DFT results

PBEsol gives ordered NiS0.5Te0.5 (space group Cm) a ρ of 6.696 g/cc, a mean NN distance of 2.210 Å, a unit cell dimension a of 6.775 Å, a lattice parameter b of 3.580 Å, a unit cell dimension c of 5.822 Å and a β (conventional cell) of 103.3 deg.
PBE predicts that LiHTa2O6 (space group R3) (at 10 gigapascals) has a unit cell dimension a of 4.811 Å, a unit cell dimension c of 14.01 Å, a ρ of 8.264 g/cc, a mean NN distance of 1.732 Å, a distance from hydrogen to the closest atom in its first coordination shell of 1.513 Å and a longest center-to-vertex distance in the H coordination polyhedron of 1.513 Å.
PBE predicts that MnFe6Co (space group P4/mmm) (P4/mmm order with 100% unlike pairs) has a net spin moment of 2.05 Bohr magnetons per atom.
r2SCAN gives ordered BaZr0.5Ti0.5O3 (space group Fm-3m) (at 2.5 gigapascals) a calculated energy band gap of 2.86 eV. When BaZr0.5Ti0.5O3 (alloy, Pm-3m) at ambient pressure is measured, the band gap is 3.3 eV (diffuse reflectance).
SevenNet-l3i5 (machine-learned potential) gives Sr2HfTiO6 (space group Amm2) a compression modulus of 136 GPa.
PBEsol predicts that B4 magnesium sulphide has a volume of 22.5 Å3/atom. In experiments on MgS (Fm-3m), the volume is 17.61 Å³/atom (diffraction).
r2SCAN gives Nb2MoRu9 (space group P4/mmm) (-1.5% biaxial strain in the (110) plane) a volume of 14.1 Å3/atom.
LDA predicts that ordered Ta0.5Nb0.5Ru (space group P4/mmm) (remark: doubtful) has a Fermi velocity averaged over the Fermi surface of 3.794 10⁵ m/s.
PBEsol gives MgCd3ZnTe5 (space group Cm) (+2% biaxial strain in the (001) plane, other dimensions held) an electron band mass of 0.08 mₑ.
PBEsol predicts that Li3V3S5Se (space group Cm) ((001) biaxial strain, ε = +1.5%) has a N(E) within ~0.4 eV of E_F of 0.521 states/eV per atom, a strain energy per atom of 3.093 meV/atom and a mean in-plane stress (negative in compression) of 2.229 GPa.
rigid-ion Morse (force field) gives scandia (space group R-3c) (-1% [1-100] uniaxial strain) a lowest optical-branch frequency at the BZ center (negative for an imaginary mode) of 259.5 cm⁻¹.
HSE06@PBE gives HgZn5Te6 (space group Cm) ((100) biaxial strain, ε = -1%) a calculated energy band gap of 1.67 eV.
GW (G0W0 from PBE) gives NaLiV2O4 (space group P-3m1) (on the lattice of NaLiNb2O4) a calculated minimum direct band gap of 1.392 eV.
PBEsol gives Ni3CuIn2 (space group P-6m2) (at 3 gigapascals) a unit cell dimension a of 4.243 Å, a unit cell dimension c of 5.181 Å, a ρ of 9.646 g/cc, a mean NN distance of 2.492 Å, a distance from indium to the closest atom in its first coordination shell of 2.450 Å and a longest center-to-vertex distance in the In coordination polyhedron of 2.775 Å.
MACE-MPA-0 (machine-learned potential) gives Mo2RhNiAl4 (space group R-3m) a compression modulus of 176 GPa.
r²SCAN+rVV10 gives InS (space group P-6m2) (at 1.5 GPa) a calculated energy band gap of 1.19 eV. Experimentally, InS (orthorhombic, Pnnm) at ambient pressure has a band gap of 1.9 eV.
LDA gives VCoSi (space group F-43m) a formation energy from the elements of -0.64 eV atom⁻¹.
PBEsol predicts that PbZnSe2 (space group R3m) (at 1.5 gigapascals) has a unit cell dimension a of 4.008 Å, a unit cell dimension c of 24.17 Å, a ρ of 6.380 g/cc, a mean NN distance of 2.535 Å, a distance from lead to the closest atom in its first coordination shell of 2.800 Å and a longest center-to-vertex distance in the Pb coordination polyhedron of 2.800 Å.
TPSS gives CsRbAgBiCl6 (space group F-43m) a calculated minimum direct band gap of 2.883 eV.
PBEsol predicts that CuPt-ordered In0.5Ga0.5Sb (space group R3m) ((11-20) plane strained biaxially by +2%, remaining dimensions unchanged) has a mean NN distance of 2.729 Å, a distance from antimony to the closest atom in its first coordination shell of 2.688 Å and a longest center-to-vertex distance in the Sb coordination polyhedron of 2.866 Å.
PBEsol gives Cs2MgS2O6 (space group R-3m) a lowest optical-branch frequency at the BZ center (negative for an imaginary mode) of 79.37 cm⁻¹.
PBE predicts that In2GaN3 (space group I-4m2) has a volume of 14.6 Å3/atom.
PBEsol gives AgIn (space group C2/m) (-1.2% biaxial strain in the (001) plane) a N(E) within ~0.2 eV of E_F of 0.306 states/eV per atom, a Fermi velocity averaged over the Fermi surface of 12.31 10⁵ m/s, a strain energy per atom of 2.240 meV/atom and a mean in-plane stress (negative in compression) of -1.542 GPa.
PBE gives Zn2SnSe2Te (space group I4/mmm) (on the lattice of Cd2SnSe2Te) a N(E) within ~0.2 eV of E_F of 0.257 states/eV per atom.
EAM (force field) gives WRe (space group Cmmm) ((100) biaxial strain, ε = +1%) a lowest optical-branch frequency at the BZ center (negative for an imaginary mode) of 101.1 cm⁻¹.
HSE06@PBE predicts that a free-standing 2D crystal of SrBi2O4 (-0.75% in-plane biaxial strain) has a calculated energy band gap of 4.07 eV.
PBE+D3(BJ) gives Ga2TeSe (space group P-6m2) (-3% uniaxial strain along [1-100]) a unit cell dimension a of 3.857 Å, a unit cell dimension c of 16.33 Å, a ρ of 5.362 g/cc, a mean NN distance of 2.498 Å, a distance from tellurium to the closest atom in its first coordination shell of 2.619 Å and a longest center-to-vertex distance in the Te coordination polyhedron of 2.633 Å.
PBE predicts that CuInGeS4 (space group I-4) ((001) biaxial strain, ε = +2.4%) has an electron band mass of 0.19 mₑ.
MS2 gives LaAgO2 (space group R-3m) (with the lattice vectors of LuAgO2) a reciprocal of the direction-averaged inverse hole effective mass of 0.515 mₑ.
PBE gives Pb2SbTaO6 (space group Amm2) an electron band mass of 0.61 mₑ.
r2SCAN predicts that Ta2NbWMo2 (space group Cmm2) (-0.5% biaxial strain in the (100) plane) has a longest center-to-vertex distance in the Nb coordination polyhedron of 2.812 Å and a perpendicular strain ε_⊥ along the (100) normal of 0.454 %.
WC gives strontium lanthanum gallate (space group I4mm) (+1% [110] uniaxial strain) an electron band mass of 0.72 mₑ.